Simulation summary

DFT (PBE) run on α-VNaO3 (C2/c, no. 15) finished: volume = 14.9 Å³/atom; vs experimental value: VNaO3 (Cc): volume = 13.74 Å³/atom (diffraction)
BEEF-vdW run on orthorhombic GaPd2 (Pnma, no. 62) finished: volume = 15.4 Å³/atom; vs experimental value: volume = 14.43 Å³/atom (295 K, diffraction)